{"formula": "HfZrPtS6", "sg": "P3m1", "xc": "HSEsol", "calculated smallest direct gap [eV]": 1.922}
{"formula": "In2Al2As3Sb", "sg": "Amm2", "xc": "PET-OMAD-S (machine-learned potential)", "remark": "without LO-TO splitting", "top zone-centre optical mode [cm-1]": 332}
{"formula": "InAl4Sb4P", "sg": "Cm", "xc": "r2SCAN+SOC", "atomic volume [A^3/atom]": 28}
{"formula": "ZrTiPd", "sg": "I4mm", "xc": "DFT-PBEsol", "density of electronic states g(E) within roughly 0.2 eV on either side of the Fermi level [states/eV per atom]": 0.797, "average Fermi velocity [10⁵ m/s]": 3.285, "Voigt–Reuss–Hill shear modulus [GPa]": 44.84, "E_Hill [GPa]": 121.8, "second-order elastic constant C11 [GPa]": 209.5, "second-order elastic constant C12 [GPa]": 95.23}
{"formula": "Ag5In", "sg": "R32", "xc": "DFT-r2SCAN", "length of lattice vector a [Å]": 5.069, "c [Å]": 14.52, "volumetric mass density [g/cm³]": 10.09, "mean nearest-neighbour (NN) spacing [Å]": 2.924}
{"formula": "lithium zinc phosphate", "sg": "I-4", "case": "ε_[100] = +1%, uniaxial", "xc": "MACE-MPA-0 (machine-learned potential)", "atomic volume [A^3/atom]": 12, "lab value": "unstrained LiZnPO4 (Cc): volume = 12.02 Å³/atom (diffraction)"}
{"formula": "SrNi2F6", "sg": "P-31m", "xc": "DFT-PBEsol", "Voigt–Reuss–Hill shear modulus [GPa]": 27.11, "E_Hill [GPa]": 72.86, "second-order elastic constant C11 [GPa]": 116.2, "second-order elastic constant C12 [GPa]": 66.69, "second-order elastic constant C13 [GPa]": 61.84, "second-order elastic constant C33 [GPa]": 92.94}
{"formula": "Zr3TiF8", "sg": "R3m", "xc": "RPA@r2SCAN", "formation energy [eV atom⁻¹]": -2.9}
{"formula": "Ba2LaNbO6", "sg": "C2/m", "xc": "WC", "calculated band gap Eg [eV]": 3.1}
{"formula": "Bi5SbAs3Se3", "sg": "Cm", "xc": "DFT-r2SCAN", "formation energy [eV atom⁻¹]": -0.1}
{"formula": "WPt3Cu2", "sg": "P4/mmm", "xc": "EAM (force field)", "remark": "doubtful: it relaxed to a cell whose proportions differ from the given one's by over 8%", "lowest zone-centre optic mode frequency (negative when imaginary) [cm-1]": 56.40}
{"formula": "Hf3Rh", "sg": "Fm-3m", "xc": "MS2", "density of electronic states g(E) within roughly 0.2 eV on either side of the Fermi level [states/eV per atom]": 1.256, "average Fermi velocity [10⁵ m/s]": 3.817}
{"formula": "hexagonal gallium(III) sulfide", "sg": "P61", "case": "-2% (0001) biaxial strain", "xc": "DFT-r2SCAN", "remark": "doubtful: two programs disagree under PBEsol", "mean nearest-neighbour (NN) spacing [Å]": 2.241, "distance from gallium to the closest atom in its first coordination shell [Å]": 2.194, "longest Ga bond length in the first coordination shell [Å]": 2.331}
{"formula": "A15 iron", "case": "+2.4% (001) biaxial strain", "xc": "mTASK", "magnetic moment [μB per atom]": 2.9, "lab value": "unstrained Fe (Im-3m): saturation moment per atom = 2.22 μB (from saturation magnetisation)"}
{"formula": "Ga3NAs2", "sg": "P3m1", "case": "+1.2% biaxial strain in the (10-10) plane", "xc": "DFT-r2SCAN", "atomic volume [A^3/atom]": 19}
{"formula": "Li3RhO4", "sg": "Cmmm", "xc": "DFT-PBEsol", "remark": "not the ground state", "magnetic moment [μB per atom]": 0.2}